Calculations on PdNi2 (P-3m1) with EAM (force field) yield a volume of 12.5 Å3/atom.
Calculations on D022 NbAl3 (I4/mmm) with r²SCAN yield a formation energy per atom of -0.49 eV/atom.
Calculations on SrMgNi2Si2 (P-3m1) with HSE06 (remark: doubtful: it includes the strain energy of another functional's geometry) yield a formation energy per atom of -0.49 eV/atom.
With HSE06, we obtain for Ga2VPO8 (P-4) (2/2 SL) a volume of 17.4 Å3/atom.
With rigid-ion Morse (force field), we obtain for BaSrO2 (P-3m1) (2/2 SL) a volume of 18.9 Å3/atom.
Calculations on Co4Ag (R-3m) with PBEsol yield a volumetric mass density of 9.672 g cm⁻³, an avg. NN distance rNN of 2.432 Å, a length of lattice vector a of 2.556 Å, a cell length c of 31.27 Å and a mean Ag–neighbor distance (12 nearest neighbors) of 2.652 Å.
Calculations on NiPdSi (P4/nmm) with PBEsol+DMFT yield a maximum long-time d-shell magnetic moment in the paramagnetic phase of 0.017 Bohr magnetons, a maximum short-time (τ = 0) d-shell moment of 0.955 Bohr magnetons and a mass enhancement factor of 1.096.
Calculations on Ba2ZrTiO6 (P4mm) (2 + 2 superlattice) with MS-PBEl yield an effective mass of electrons of 0.74 m_0.
With RPA@r2SCAN, we obtain for PdCu3 (I4/mmm) a formation energy per atom of -0.13 eV/atom.
Calculations on AgCuAlGaSe2Te2 (P2) (2 + 2 superlattice) with r²SCAN yield a formation energy per atom of -0.49 eV/atom.
With r²SCAN, we obtain for ZnInPO (Pmc21) a formation energy per atom of -0.87 eV/atom.
With PET-OMat-S (machine-learned potential), we obtain for Cu3Ti-type Cu3Sn a formation energy per atom of 0.00 eV/atom. Experiment gives Cu3Sn (Pmmn) a formation enthalpy of -32.8 kJ/mol (orthorhombic Cu3Ti type).
Calculations on VRuCoPt (Pmmm) with rSCAN (remark: doubtful: it includes the strain energy of another functional's geometry) yield a formation energy per atom of -0.26 eV/atom.
With r²SCAN, we obtain for Mo3W3Ge2 (R-3) (2/2 SL) a volume of 15.2 Å3/atom.
Calculations on Ta2Cr3Co (R-3m) with HSE06 (remark: doubtful) yield a volume of 13.8 Å3/atom.
With WC, we obtain for Heusler MnCo2Ge a formation energy per atom of -0.26 eV/atom. In experiments on it, the formation enthalpy is -126.4 kJ/mol (powder, 298 K, high-temperature direct synthesis calorimetry).